Calculated properties

PBE+U run on Mg2MnVF10 (space group P21/c) finished: magnetic moment per atom = 0.00 μB/atom
LDA run on Ba₂HfMnO₆ (space group P4/mmm) (remark: not the ground state) finished: magnetic moment per atom = 0.30 μB/atom
GGA-PBE run on V6Pt7Ga8Al8 (space group Fm-3m) finished: magnetic moment per atom = 0.30 μB/atom
r²SCAN run on CrTaS₄, freestanding sheet (remark: not the ground state) finished: magnetic moment per atom = 0.49 μB/atom
GGA-PBEsol run on MoCrB₄ (space group P6/mmm), +2.25% uniaxial strain along [1-100], other dimensions held finished: magnetic moment per atom = 0.00 μB/atom
SCAN run on VNb₂TaO₈ (space group Cmm2) finished: magnetic moment per atom = 0.33 μB/atom
GGA-PBE run on MnPtP (space group P6̄2m) finished: magnetic moment per atom = 1.05 μB/atom
GGA-PBE run on hcp Co, started as hcp finished: magnetic moment per atom = 1.57 μB/atom [observed: saturation moment per atom 1.72 μB (single crystal, Magnetization curves down to 2.4 K)]
GGA-PBEsol run on Fe₂Co₂BC (space group Pm) finished: magnetic moment per atom = 0.72 μB/atom
r2SCAN+rVV10 run on Fe₂CoNi (space group P4/mmm), -2.25% uniaxial strain along [100] finished: magnetic moment per atom = 1.95 μB/atom
r²SCAN run on Ba₅V₂Cr₃O₁₄ (space group P3m1) finished: magnetic moment per atom = 0.25 μB/atom
GGA-PBEsol run on NiCrP (space group P6̄2m) (remark: doubtful) finished: magnetic moment per atom = 0.28 μB/atom [observed: NiCrP (Pnma): net moment 0.272 μB/atom (with 9.7% by weight of a second NiCrP phase, at 4.2 K, from an Arrott plot of magnetisation, on a polycrystal)]